{"compound": "monoclinic WTiO3", "space_group": "C2/m", "system": "(100) surface, 10.4 Å film", "method": "DFT (PBEsol)", "electron work function [eV]": 4.21}
{"compound": "rhombohedral Ni3Pd", "space_group": "R-3m", "system": "(10-10) surface, 3.7 Å film", "method": "DFT (PBEsol)", "electron work function [eV]": 4.99}
{"compound": "orthorhombic tantalum diselenide", "space_group": "Cmce", "system": "2D sheet, 2 layers", "experimental value": "TaSe2 (P63/mmc): work function 5.5 eV (film, 4 layers, in-situ ultraviolet photoemission)", "method": "TM", "electron work function [eV]": 5.47}
{"compound": "orthorhombic Sn2Al2La3", "space_group": "Immm", "system": "(010) surface, 4.6 Å film", "method": "DFT (r2SCAN)", "electron work function [eV]": 3.16}
{"compound": "tetragonal AlGa2MgCa", "space_group": "I-4m2", "system": "(100) surface, 6.4 Å film", "method": "hybrid DFT (HSE06)", "electron work function [eV]": 3.82}
{"compound": "tetragonal AlInZr2", "space_group": "I4/mmm", "system": "(100) surface, 8.6 Å film", "method": "optB88-vdW", "electron work function [eV]": 3.60}
{"compound": "rhombohedral AuNi3Sb8", "space_group": "R-3", "system": "(0001) surface, 7.3 Å film", "method": "r2SCAN+rVV10", "electron work function [eV]": 4.68}
{"compound": "monoclinic Sb3Te2Se2", "space_group": "C2/m", "system": "(001) surface, 14.3 Å film", "method": "hybrid DFT (HSE06)", "electron work function [eV]": 4.09}
{"compound": "tetragonal VTi2C3", "space_group": "I4/mmm", "system": "(100) surface, 6.0 Å film", "method": "hybrid DFT (HSE06)", "electron work function [eV]": 3.54}
{"compound": "MoTiGe4", "system": "(110)-oriented film, about 8 Å thick (on the ordered crystal's own axes), with Si for the outermost Ge", "method": "vdW-DF3-opt1", "electron work function [eV]": 4.48}
{"compound": "tetragonal Al5PdCo4", "space_group": "P4/mmm", "system": "(110) surface, 7.9 Å film", "method": "DFT (r2SCAN)", "electron work function [eV]": 4.89}
{"compound": "HfRhAs", "space_group": "Pnma", "system": "(010) surface, 7.8 Å film", "method": "MGGAC", "electron work function [eV]": 4.45}
{"compound": "cubic CuAg2Mg", "space_group": "Fm-3m", "system": "(110) surface, 8.9 Å film", "method": "DFT (r2SCAN)", "remark": "doubtful: the k-mesh, or the interpolation on it, may be too coarse", "electron work function [eV]": 4.12}
{"compound": "Nb4SbSe8", "space_group": "F-43m", "system": "(001) surface, 10.6 Å film", "method": "HISS", "electron work function [eV]": 5.14}
{"compound": "PdCa3", "system": "(010)-oriented film, about 10 Å thick, with La for the outermost Ca", "method": "TASK", "electron work function [eV]": 2.35}
{"compound": "tetragonal SnPd7Ge2", "space_group": "I4/mmm", "system": "(100) surface, 4.0 Å film", "method": "HISS", "electron work function [eV]": 4.87}
{"compound": "AgCrTe2", "space_group": "R-3m", "system": "(10-10) surface, 4.5 Å film", "method": "MS1", "electron work function [eV]": 4.83}
{"compound": "La2Ni3Si2", "space_group": "C2/m", "system": "(001) surface, 11.9 Å film", "method": "DFT (r2SCAN)", "electron work function [eV]": 3.67}
{"compound": "LaRhPF", "space_group": "P4/nmm", "system": "(101) surface, 10.7 Å film", "method": "DFT (r2SCAN)", "electron work function [eV]": 3.83}
{"compound": "rhombohedral ScCaSe2", "space_group": "R-3m", "system": "(10-10) surface, 3.4 Å film", "method": "DFT-LDA", "electron work function [eV]": 4.24}
{"compound": "monoclinic In6NiRh5", "space_group": "P2/m", "system": "(001) surface, 20.5 Å film", "method": "DFT (PBEsol)", "electron work function [eV]": 4.67}
{"compound": "tetragonal NiRuY2", "space_group": "P4/mmm", "system": "(110) surface, 9.5 Å film", "method": "DFT (PBEsol)", "electron work function [eV]": 3.51}
{"compound": "monoclinic Pd6Ca2Sb", "space_group": "C2/m", "system": "(110) surface, 9.7 Å film", "method": "DFT-LDA", "electron work function [eV]": 3.16}
{"compound": "tetragonal Sn2Zn2Ca", "space_group": "I4/mmm", "system": "(100) surface, 9.0 Å film", "method": "DFT (PBEsol)", "electron work function [eV]": 3.96}
{"compound": "SrMg5In2", "space_group": "Immm", "system": "(010) surface, 8.7 Å film", "method": "r2SCAN+D3(BJ)", "electron work function [eV]": 3.43}
{"compound": "cubic SnAgPd2", "space_group": "Fm-3m", "system": "(110) surface, 9.0 Å film", "method": "DFT (r2SCAN)", "electron work function [eV]": 4.69}
{"compound": "orthorhombic gold difluoride", "space_group": "Cmce", "system": "2D sheet, 1 layer", "method": "HSE06+D3(BJ)", "electron work function [eV]": 6.67}
{"compound": "WPt5Zn4", "space_group": "P4/mmm", "system": "(101) surface, 8.3 Å film", "method": "HSE03", "electron work function [eV]": 4.93}
{"compound": "monoclinic Au4Ca3Ge2", "space_group": "C2/m", "system": "(110) surface, 8.2 Å film", "method": "optB88-vdW", "electron work function [eV]": 3.67}
{"compound": "tetragonal ZnNiRhHf", "space_group": "I-4m2", "system": "(100) surface, 4.0 Å film", "method": "DFT (r2SCAN)", "electron work function [eV]": 4.16}
{"compound": "orthorhombic BiCu3S4", "space_group": "Pmn21", "system": "(010) surface, 13.0 Å film", "method": "DFT (PBEsol)", "electron work function [eV]": 4.76}
{"compound": "trigonal PdCr2Te6", "space_group": "P-31m", "system": "2D sheet, 2 layers", "method": "rVV10", "electron work function [eV]": 5.13}